DFT results

HSE run on (0001) rhombohedral Ba2MgC6O6N6 surface (space group R-3, #148), outermost layer Ba, subsurface C3O3N3, from the bulk band edges finished: IP = 6.10 eV
r²SCAN+U run on (10-10) trigonal BaMn2F6 surface (space group P-31m, #162), outermost layer 2 F, subsurface Mn, from the bulk band edges finished: IP = 5.60 eV
HSE run on (011) monoclinic Sn4(C2O4)(PO4)2 surface (space group P2_1/c, #14), outermost layer O, subsurface SnO, P and SnO, from the bulk band edges finished: IP = 6.95 eV
HSE run on La2CoMnO6 (space group R-3), (11-20) surface, ending in O over O and O, from the bulk band edges finished: IP = 6.19 eV
r²SCAN run on (100) orthorhombic RuSbAs surface (space group Pmn2_1, #31), outermost layer half a layer of RuSbAs, subsurface RuSbAs, from the bulk band edges finished: IP = 4.54 eV
r²SCAN run on (011) triclinic Ba3Si2B6O16 surface (space group P-1, #2), outermost layer O, subsurface BO2, from the bulk band edges finished: IP = 6.90 eV
HSE run on CrMoF6 (space group R-3), (11-20) surface, ending in F over F and F, from the bulk band edges finished: IP = 7.06 eV
r²SCAN+U run on (100) cubic NiHfF6 surface (space group Fm-3m, #225), outermost layer half a layer of F, subsurface NiHfF4, from the bulk band edges finished: IP = 9.37 eV
r²SCAN run on (10-1) double perovskite Sr2YSbO6 surface, outermost layer O, subsurface O and O, from the bulk band edges finished: IP = 6.36 eV
HSE run on Sr2MnTiO6 (space group Fm-3m), (110) surface, ending in half a plane of O over Sr2MnTiO2, from the bulk band edges finished: IP = 7.22 eV
r²SCAN run on Ta3O7F (space group Cmmm), (010) surface, ending in O over Ta, from the bulk band edges finished: IP = 6.36 eV
r²SCAN+U run on (110) orthorhombic BaCoF5 surface (space group P2_12_12_1, #19), outermost layer half a layer of F, subsurface F, F, 2 F and BaCoF2, from the bulk band edges finished: IP = 8.63 eV
r²SCAN run on (100) orthorhombic Hg(OH)F surface (space group P2_12_12_1, #19), outermost layer H, subsurface O, F and 2 Hg, from the bulk band edges finished: IP = 6.93 eV
r²SCAN run on (100) triclinic Sr2BiV3O11 surface (space group P-1, #2), outermost layer O, subsurface O, from the bulk band edges finished: IP = 6.87 eV
r²SCAN run on (001) monoclinic Sr2PtHfO6 surface (space group P2_1/c, #14), outermost layer 2 O, subsurface PtHf, from the bulk band edges finished: IP = 5.41 eV
r²SCAN+rVV10 run on ottemannite Sn2S3 (space group Pnma), (100) surface, ending in Sn (out of SnS) over S (out of SnS), S, Sn (out of SnS), S (out of SnS) and SnS, from the bulk band edges finished: IP = 4.79 eV [experimental value: Sn2S3 (Pnma): ionisation energy 4.66 eV (single crystal, XPS valence band edge and secondary electron cutoff)]